Simulation summary

DFT-PBE run on ZnO, under biaxial strain of +0.8% in the (0001) plane finished: electron band mass = 0.15 m_0; vs experiment: unstrained ZnO (P63mc): electron mass 0.27 m_e (mean value)
DFT (LDA) run on cubic NaSbF6 (Fm-3m) finished: electron band mass = 0.83 m_0
DFT (LDA) run on trigonal BaAlSiH (P3m1) finished: electron band mass = 0.26 m_0
DFT (LDA) run on antifluorite Li2Se, under biaxial strain of +1.5% in the (001) plane finished: electron band mass = 0.37 m_0
DFT-r2SCAN run on cubic double perovskite Pb2MgWO6 finished: electron band mass = 1.02 m_0
DFT-PBE run on zinc-blende AlP (F-43m), -1.5% biaxial strain in the (001) plane finished: electron band mass = 0.33 m_0
GLLB-SC run on trigonal GaBPSb (P3m1), under biaxial strain of +1% in the (0001) plane (remark: doubtful) finished: electron band mass = 0.36 m_0
DFT-PBEsol run on wurtzite ZnSe (P6_3mc), at 2 GPa finished: electron band mass = 0.10 m_0; vs experiment: ZnSe (F-43m) at ambient pressure: electron mass 0.16 m_e (298 K, density-of-states)
SCAN run on T2-MgAl2C2 (P-3m1), under biaxial strain of +0.8% in the (11-20) plane finished: electron band mass = 0.36 m_0
DFT-PBE run on vacancy-ordered double perovskite Rb2SnCl6 finished: electron band mass = 0.51 m_0
non-SCC DFTB+LJ (tight binding) run on hexagonal BN (P-6m2), under biaxial strain of -4.5% in the (0001) plane (remark: doubtful) finished: electron band mass = 0.66 m_0
optB88-vdW run on tetragonal ordered Ga0.5Al0.5P (P-4m2), under biaxial strain of +3.6% in the (110) plane finished: electron band mass = 0.18 m_0
DFT-PBEsol run on cubic TiNiSi (F-43m), uniaxial strain ∥ [001]: +2.4% (remark: doubtful) finished: electron band mass = 0.90 m_0
DFT (LDA) run on Cu3Sc2GaO6 (C2/m) (remark: doubtful) finished: electron band mass = 0.96 m_0
GLLB-SC run on LiF finished: electron band mass = 0.90 m_0
DFT-PBEsol run on GaP, under biaxial strain of +1.6% in the (001) plane finished: electron band mass = 0.32 m_0; vs experiment: unstrained GaP (F-43m): electron mass 0.35 m_e (298 K)
r2SCAN+D3(BJ) run on CsCl-type CsBr (Pm-3m), at 8 GPa finished: electron band mass = 0.45 m_0
PW91 run on calcite-type ZnCO3 finished: electron band mass = 0.69 m_0
PW91 run on MgZnO2 (P-4m2), +1.6% biaxial strain in the (100) plane finished: electron band mass = 0.25 m_0
r2SCAN+rVV10 run on cubic Rb2S, at 4 GPa finished: electron band mass = 0.35 m_0
GLLB-SC run on wurtzite ZnTe (P63mc), at 4.5 GPa finished: electron band mass = 0.20 m_0; vs experiment: ZnTe (cubic (Td), F-43m) at ambient pressure: electron mass 0.12 m_e (single crystal)
DFT-r2SCAN run on zinc blende ZnS finished: electron band mass = 0.20 m_0; vs experiment: electron mass 0.2 m_e (infrared cyclotron resonance in pulsed fields)
rSCAN run on tetragonal ordered In0.25Al0.75P (P-4m2), in the InGa3P4 lattice finished: electron band mass = 0.33 m_0
DFT-PBEsol run on rhombohedral BeHgS2 (R3m) finished: electron band mass = 0.13 m_0
DFT-PBEsol run on In2AlP2As (I-4m2) finished: electron band mass = 0.08 m_0
DFT-PBEsol run on cubic Li4ClF3 (Pm-3m) finished: electron band mass = 0.69 m_0
GFN1-xTB (tight binding) run on zinc blende BAs, under biaxial strain of +3% in the (001) plane finished: electron band mass = 0.39 m_0
RPBE+D3 run on CsAu (Pm-3m), +2.4% biaxial strain in the (110) plane (remark: doubtful) finished: electron band mass = 0.33 m_0
WC run on tetragonal BaO2, at 10 GPa finished: electron band mass = 0.53 m_0
DFT-PBE run on rhombohedral NaNCO (R3m) finished: electron band mass = 0.66 m_0
PBE+D3(BJ) run on MgO (Fm-3m), +3% shear strain between [001] and [110] finished: electron band mass = 0.35 m_0
r2SCAN+D4 run on zinc-blende BP (F-43m), +2.25% shear strain between [110] and [001] (remark: doubtful) finished: electron band mass = 0.31 m_0; vs experiment: unstrained BP (zincblende, F-43m): electron mass 0.67 m_e (300 K)